Computed values

| Compound | Symmetry | System | Functional | Remark | Result | measured |
|---|---|---|---|---|---|---|
| gold (Au) | - | - | revPBE | - | electronic density of states near the Fermi level (within about 0.2 eV) 0.294 states/eV per atom; mean magnitude of the group velocity on the Fermi surface 13.25 10⁵ m/s; modulus of rigidity (Hill average) 16.78 GPa; VRH Young's modulus 48.22 GPa; elastic stiffness coefficient c11 140.1 GPa; elastic stiffness coefficient c12 120.0 GPa | shear modulus = 27 GPa (polycrystal, pure, annealed), Young's modulus = 78 GPa (293 K), C11 = 191 GPa (fcc), C12 = 157 GPa (fcc, single crystal, 298 K) |
| cubic Ga₄P₃N | P-43m | - | PBE+D2 | doubtful | electronic density of states near the Fermi level (within about 0.2 eV) 0.021 states/eV per atom | - |
| CsCl-type CoFe | - | - | LAK | - | electronic density of states near the Fermi level (within about 0.2 eV) 0.304 states/eV per atom; mean magnitude of the group velocity on the Fermi surface 7.393 10⁵ m/s; spin polarisation of the electronic states near the Fermi level -16.57 %; maximum site-projected spin moment 3.045 μB | ordered moment = 2.8 μB (for Fe, ordered alloy, approximate, neutron diffraction and magnetization) |
| tetragonal RuNiCo₃ | I4mm | - | GGA-PBEsol | - | electronic density of states near the Fermi level (within about 0.2 eV) 1.598 states/eV per atom; spin polarisation of the electronic states near the Fermi level -25.66 %; maximum site-projected spin moment 1.783 μB | - |
| B2 MgLa | Pm-3m | - | r²SCAN | - | electronic density of states near the Fermi level (within about 0.2 eV) 1.026 states/eV per atom; mean magnitude of the group velocity on the Fermi surface 3.532 10⁵ m/s; modulus of rigidity (Hill average) 21.46 GPa; VRH Young's modulus 53.39 GPa; elastic stiffness coefficient c11 46.96 GPa; elastic stiffness coefficient c12 28.65 GPa | - |
| cubic SiSn | Fm-3m | - | GGA-PBE | doubtful: the k-mesh, or the interpolation on it, may be too coarse | electronic density of states near the Fermi level (within about 0.2 eV) 0.527 states/eV per atom; mean magnitude of the group velocity on the Fermi surface 12.75 10⁵ m/s | - |
| orthorhombic HfTa₂ZrSi₄ | Pmm2 | - | rev-vdW-DF2 | - | electronic density of states near the Fermi level (within about 0.2 eV) 0.494 states/eV per atom | - |
| hexagonal ZrCrN₂ | P-6m2 | at the lattice parameters of ZrWN₂ | GGA-PBE | - | electronic density of states near the Fermi level (within about 0.2 eV) 0.458 states/eV per atom; mean magnitude of the group velocity on the Fermi surface 4.089 10⁵ m/s; spin polarisation of the electronic states near the Fermi level 26.07 %; maximum site-projected spin moment 2.874 μB | - |
| In4NP2As | Amm2 | at 8 GPa | GGA-PBE | - | electronic density of states near the Fermi level (within about 0.2 eV) 0.110 states/eV per atom | - |
| CuCoAl2 | I4/mmm | - | GGA-PBEsol | - | electronic density of states near the Fermi level (within about 0.2 eV) 0.481 states/eV per atom | - |
| hexagonal YCd₂ | P6/mmm | ε_biax = +4.5% in the (11-20) plane, all other strains zero | PW91 | - | electronic density of states near the Fermi level (within about 0.2 eV) 0.811 states/eV per atom; mean magnitude of the group velocity on the Fermi surface 4.879 10⁵ m/s | - |
| monoclinic Hf₂Nb₂CN₃ | Pm | biaxially strained by -0.75% in the (001) plane | LDA | - | electronic density of states near the Fermi level (within about 0.2 eV) 0.278 states/eV per atom | - |
| α-calcium metal | - | uniaxially strained by -1% along [001] | GGA-PBEsol | - | electronic density of states near the Fermi level (within about 0.2 eV) 1.312 states/eV per atom | - |
| tetragonal K₂TaBiO₆ | P4/mmm | at a pressure of 10 GPa | optB86b-vdW | doubtful | electronic density of states near the Fermi level (within about 0.2 eV) 0.088 states/eV per atom | - |
| cubic MgHgZn₂ | Fm-3m | - | GGA-PBE | - | electronic density of states near the Fermi level (within about 0.2 eV) 0.324 states/eV per atom; mean magnitude of the group velocity on the Fermi surface 13.36 10⁵ m/s | - |
| CsCl-type ZnLa | Pm-3m | - | WC | - | electronic density of states near the Fermi level (within about 0.2 eV) 1.066 states/eV per atom; mean magnitude of the group velocity on the Fermi surface 4.068 10⁵ m/s | - |
| tetragonal cobalt distannide (CoSn₂) | I4/mcm | biaxially strained by +3% in the (001) plane | GGA-PBE | - | electronic density of states near the Fermi level (within about 0.2 eV) 0.607 states/eV per atom; strain-induced change in total energy 20.64 meV atom⁻¹; ⟨σ∥⟩ (tension positive) 5.567 GPa | - |
| monoclinic iridium ditelluride (IrTe₂) | C2/m | biaxially strained by -1% in the (001) plane | r²SCAN | - | electronic density of states near the Fermi level (within about 0.2 eV) 0.199 states/eV per atom; strain-induced change in total energy 3.113 meV atom⁻¹; ⟨σ∥⟩ (tension positive) -2.047 GPa | - |
| hcp Co | P63/mmc | - | GGA-PBEsol | - | electronic density of states near the Fermi level (within about 0.2 eV) 0.852 states/eV per atom; spin polarisation of the electronic states near the Fermi level -62.55 %; maximum site-projected spin moment 1.553 μB | ordered moment = 1.71 μB (powder, for Co) |
| theta-dinickel silicide | P6₃/mmc | - | GGA-PBEsol | - | electronic density of states near the Fermi level (within about 0.2 eV) 0.568 states/eV per atom | - |
| orthorhombic ScB₃N₄ | Imm2 | - | PBE+D3(BJ) | - | electronic density of states near the Fermi level (within about 0.2 eV) 0.194 states/eV per atom | - |
| Zr2Se3Te | Cm | +1% biaxial strain in the (100) plane | LDA | - | electronic density of states near the Fermi level (within about 0.2 eV) 0.127 states/eV per atom; strain-induced change in total energy 1.735 meV atom⁻¹; ⟨σ∥⟩ (tension positive) 1.141 GPa | - |
| rhombohedral BaSnCSe | R3m | at a pressure of 2 GPa | r²SCAN | doubtful | electronic density of states near the Fermi level (within about 0.2 eV) 0.194 states/eV per atom | - |
| trigonal NbMoS₂Se₂ | P3m1 | - | GGA-PBE | - | electronic density of states near the Fermi level (within about 0.2 eV) 0.464 states/eV per atom | - |
| NbTiMoN3 | Amm2 | +1.6% biaxial strain in the (001) plane, other dimensions held | LAK | - | electronic density of states near the Fermi level (within about 0.2 eV) 0.082 states/eV per atom | - |
| monoclinic TiPdCo₂Si₄ | Pm | at a pressure of 8 GPa | r²SCAN | - | electronic density of states near the Fermi level (within about 0.2 eV) 0.504 states/eV per atom | - |
| orthorhombic FePtPdNi | Pmmm | uniaxially strained by +2% along [001] | GGA-PBE | - | electronic density of states near the Fermi level (within about 0.2 eV) 0.833 states/eV per atom; mean magnitude of the group velocity on the Fermi surface 3.060 10⁵ m/s; spin polarisation of the electronic states near the Fermi level -58.68 %; maximum site-projected spin moment 3.158 μB; strain-induced change in total energy 2.853 meV atom⁻¹; uniaxial stress (tension positive) 3.318 GPa | - |
| monoclinic In₂Ag₃Sn₂ | C2/m | applied [100]–[010] shear of +1.5% | GGA-PBE | - | electronic density of states near the Fermi level (within about 0.2 eV) 0.343 states/eV per atom; strain-induced change in total energy 0.005 meV atom⁻¹; shear stress 0.098 GPa | - |
| NiSb | F-43m | - | GGA-PBE | - | electronic density of states near the Fermi level (within about 0.2 eV) 0.855 states/eV per atom; mean magnitude of the group velocity on the Fermi surface 6.630 10⁵ m/s; structural energy difference relative to the P63/mmc form 450.0 meV atom⁻¹ | - |
| alpha-manganese monosulfide | Fm-3m | - | WC | not the ground state | electronic density of states near the Fermi level (within about 0.2 eV) 0.541 states/eV per atom; mean magnitude of the group velocity on the Fermi surface 5.518 10⁵ m/s; spin polarisation of the electronic states near the Fermi level -8.92 %; maximum site-projected spin moment 4.080 μB | ordered moment = 5 μB (α, for Mn, low temperature, neutron diffraction) |
| cubic Cs₂AgAlH₆ | Fm-3m | - | GGA-PBEsol | - | electronic density of states near the Fermi level (within about 0.2 eV) 0.044 states/eV per atom | - |
| hexagonal zirconium mononitride (ZrN) | P6₃/mmc | uniaxially strained by -0.5% along [0001] | AM05 | - | electronic density of states near the Fermi level (within about 0.2 eV) 0.256 states/eV per atom | - |